{"compound": "CaAg", "space_group": "Cmcm", "system": "+0.5% biaxial strain in the (001) plane", "method": "MACE-MPA-0 (machine-learned potential)", "ΔE vs. the undeformed cell [meV per atom]": 0.157, "mean in-plane normal stress in the tension-positive convention [GPa]": 0.180}
{"compound": "orthorhombic CaO6PbSn2", "space_group": "Pmm2", "method": "WC", "remark": "doubtful", "m_h* (harmonic average over directions) [m₀]": 1.957}
{"compound": "TiBiFe2O6", "space_group": "R3", "system": "+3% biaxial strain in the (0001) plane", "method": "DFT-r2SCAN", "largest single-site spin moment (m_max) [Bohr magnetons]": 3.871}
{"compound": "Sr2TiMnO6", "space_group": "P4/mmm", "system": "at 4 GPa", "method": "DFT-PBEsol", "remark": "not the ground state", "largest single-site spin moment (m_max) [Bohr magnetons]": 2.568}
{"compound": "orthorhombic AuHgSn8", "space_group": "C222", "system": "ε_[100] = -1.6%, uniaxial", "method": "DFT-PBE", "longest Hg–neighbour distance in the first coordination sphere [Å]": 3.089}
{"compound": "Mo4SSe7", "space_group": "P3m1", "method": "GFN1-xTB (tight binding)", "remark": "doubtful: it relaxed to a cell whose proportions differ from the given one's by over 8%", "volume per atom [Å³/atom]": 20}
{"compound": "hexagonal Ag2Ga", "space_group": "P-62m", "system": "at 3 GPa", "method": "rSCAN", "remark": "doubtful", "density of states at the Fermi level [states/eV per atom]": 0.331}
{"compound": "cubic BST 50/50", "space_group": "Fm-3m", "system": "(001) in-plane biaxial strain of +0.5%", "method": "DFT-PBEsol", "ΔE vs. the undeformed cell [meV per atom]": 0.582, "mean in-plane normal stress in the tension-positive convention [GPa]": 1.805}
{"compound": "hexagonal K5LiS3", "space_group": "P-62m", "method": "PET-MAD-S 1.6+D3(BJ) (machine-learned potential)", "elastic constant C11 [GPa]": 34.43, "elastic constant C12 [GPa]": 28.88, "elastic constant C13 [GPa]": 1.57, "elastic constant C33 [GPa]": 17.66, "elastic constant C44 [GPa]": -478.1}
{"compound": "orthorhombic ordered W0.5Mo0.5O3", "space_group": "Amm2", "system": "(001) in-plane biaxial strain of +1.5%", "method": "rev-vdW-DF2", "longest W–neighbour distance in the first coordination sphere [Å]": 1.966, "relative change in the (001) interplanar spacing [%]": -1.809}
{"compound": "monoclinic Na5O5V", "space_group": "C2/c", "method": "DFT-r2SCAN", "net spin moment [μB/atom]": 0.0}
{"compound": "K4Ag2AsBi", "space_group": "Amm2", "system": "+3% biaxial strain in the (001) plane, other dimensions held", "method": "HSE06@PBE", "calculated lowest direct bandgap [eV]": 1.610}
{"compound": "monoclinic Cr2N7Ti5", "space_group": "C2/m", "system": "48% unlike-species pairs, C2/m ordering", "method": "DFT-PBEsol", "net spin moment [μB/atom]": 0.2}
{"compound": "orthorhombic O5STi", "space_group": "Pnma", "system": "+3% [100]/[001] shear strain", "method": "r²SCAN+D3(BJ)", "remark": "doubtful", "electron band mass [m₀]": 1.20}
{"compound": "TiNbN2", "space_group": "P4/mmm", "method": "MACE-MPA-0 (machine-learned potential)", "relative total energy (Pmm2 phase taken as zero) [meV per atom]": -91.26}
{"compound": "orthorhombic Mo2Se8TaTi", "space_group": "Pmm2", "system": "lattice fixed to that of TiMo2TaS8", "method": "LDA+U", "D(E) averaged from about 0.4 eV below to about 0.4 eV above E_F [states/eV per atom]": 0.459}
{"compound": "trigonal As2Ga3Sb", "space_group": "P3m1", "method": "DFT-r2SCAN", "formation energy from the elements [eV per atom]": -0.3}
{"compound": "stishovite (silicon(IV) oxide)", "method": "PBE0@PBE", "calculated band gap [eV]": 8.3, "observed": "optical gap 8.75 eV (single crystal, 290 K, optical absorption threshold)"}
{"compound": "hexagonal nickel monoantimonide", "method": "DFT-PBEsol", "a [Å]": 3.915, "unit-cell parameter c [Å]": 5.073, "ρ_calc [g/cm³]": 8.900, "average nearest-neighbor distance [Å]": 2.564, "observed": "a = 3.942, c = 5.155 Å (NiAs type (B8), 50 at.% Sb), density 8.629 g/cm³ (breithauptite, calculated from X-ray cell)"}
{"compound": "tetragonal O6Sn2TiZr", "space_group": "P4/mmm", "method": "SCAN", "calculated band gap [eV]": 1.5}
{"compound": "AuScSe2", "space_group": "P3m1", "method": "DFT-PBEsol", "formation energy from the elements [eV per atom]": -0.9}
{"compound": "trigonal AlCu2GaO4", "space_group": "P-3m1", "system": "biaxially strained by -2.4% in the (10-10) plane, cell otherwise fixed", "method": "SevenNet-l3i5 (machine-learned potential)", "ΔE vs. the undeformed cell [meV per atom]": 20.00, "mean in-plane normal stress in the tension-positive convention [GPa]": -13.16}
{"compound": "triclinic ordered Ge0.5Si0.5O2", "space_group": "P1", "system": "50% unlike-species pairs, P1 ordering", "method": "DFT-PBE", "remark": "doubtful: the cells may differ in a second way, such as a distortion that only some of them made, so their differences needn't come from the stated change", "ρ_calc [g/cm³]": 2.819, "average nearest-neighbor distance [Å]": 1.673}
{"compound": "PbMgSSe", "space_group": "P4/mmm", "method": "PET-OMat-S (machine-learned potential)", "volume per atom [Å³/atom]": 25}